Computed values

Crystal & Space group & Functional & Remark & Result & experimental value \\
\hline
RuO$_{2}$ (ruthenium oxide) & I4/m & DFT-r2SCAN & - & largest atomic moment 0.80 μB; magnetisation 0.00 T; size of the spin polarisation at Fermi level 0.00 %; lead of parallel spins over the best other order -59 meV per magnetic atom & - \\
Ru2MnIn & I4/mmm & DFT-r2SCAN & the magnetic order is undecided & largest atomic moment 3.33 μB; magnetisation 0.65 T; size of the spin polarisation at Fermi level 33 %; lead of parallel spins over the best other order 3.6 meV per magnetic atom & - \\
Ti$_{5}$Os$_{2}$O$_{2}$ (titanium osmium oxide) & I4/mmm & DFT-r2SCAN & - & largest atomic moment 0.63 μB; magnetisation 0.00 T; size of the spin polarisation at Fermi level 0.00 %; lead of parallel spins over the best other order -29.9 meV per magnetic atom & - \\
CuGeO$_{3}$ & P$\bar{6}$2m & r2SCAN+U+rVV10 & - & largest atomic moment 0.73 μB; magnetisation 0.00 T; lead of parallel spins over the best other order -14 meV per magnetic atom & - \\
NaCa$_{14}$B$_{5}$N$_{15}$ & P4/m & DFT-r2SCAN & the magnetic order is undecided & largest atomic moment 0.20 μB; magnetisation 0.02 T; size of the spin polarisation at Fermi level 94 %; lead of parallel spins over the best other order 0.0 meV per magnetic atom & - \\
Ti$_{4}$F$_{15}$ (titanium fluoride) & P2$_{1}$ & r2SCAN+U+rVV10 & the magnetic order is undecided & largest atomic moment 0.69 μB; magnetisation 0.04 T; lead of parallel spins over the best other order 0.0 meV per magnetic atom & - \\
LiFe$_{5}$As$_{4}$ (lithium iron arsenide) & C2/m & DFT-r2SCAN & - & largest atomic moment 2.97 μB; magnetisation 0.98 T; size of the spin polarisation at Fermi level 15 %; lead of parallel spins over the best other order 5 meV per magnetic atom & - \\
Gd-Co compound Gd$_{3}$Co & Pnma & DFT-r2SCAN & the magnetic order is undecided & largest atomic moment 7.27 μB; magnetisation 0.00 T; size of the spin polarisation at Fermi level 0.00 % & - \\
hcp Co & - & DFT-r2SCAN & - & largest atomic moment 1.89 μB; magnetisation 1.92 T; size of the spin polarisation at Fermi level 68 %; lead of parallel spins over the best other order 141 meV per magnetic atom & ordered moment 1.71 μB (powder, for Co), saturation magnetisation 1.797 T (0 K) \\
Nd$_{6}$CO$_{7}$ & P312 & DFT-r2SCAN & 4f moments left out & largest atomic moment 0.63 μB; magnetisation 0.00 T; lead of parallel spins over the best other order -27 meV per magnetic atom & - \\
Ba$_{16}$LaCu$_{7}$NbTe$_{7}$O$_{48}$ & Cmmm & r2SCAN+U & the magnetic order is undecided & largest atomic moment 0.73 μB; magnetisation 0.01 T; lead of parallel spins over the best other order -13 meV per magnetic atom & - \\
CeSi (cerium silicide) & I4$_{1}$/amd & DFT-r2SCAN & - & largest atomic moment 1.12 μB; magnetisation 0.00 T; size of the spin polarisation at Fermi level 0.00 %; lead of parallel spins over the best other order -16.7 meV per magnetic atom & CeSi (orthorhombic FeB-type, Pnma): saturation moment per atom 0.875 μB (single crystal) \\
CeAl$_{2}$N$_{3}$ (cerium aluminum nitride) & Cmc2$_{1}$ & DFT-r2SCAN & the magnetic order is undecided & largest atomic moment 0.92 μB; magnetisation 0.00 T & - \\
Nb$_{2}$MnCo$_{5}$B$_{2}$ (niobium manganese cobalt boride) & P4/mbm & DFT-r2SCAN & - & largest atomic moment 3.29 μB; magnetisation 0.84 T; size of the spin polarisation at Fermi level 58 %; lead of parallel spins over the best other order 33 meV per magnetic atom & - \\
MgHf$_{18}$N$_{12}$S$_{15}$ & Cm & DFT-r2SCAN & the magnetic order is undecided & largest atomic moment 0.15 μB; magnetisation 0.03 T; size of the spin polarisation at Fermi level 33 % & - \\
V$_{6}$N$_{5}$ (vanadium nitride) & Cmmm & DFT-r2SCAN & the magnetic order is undecided & largest atomic moment 1.08 μB; magnetisation 0.10 T; size of the spin polarisation at Fermi level 10 % & - \\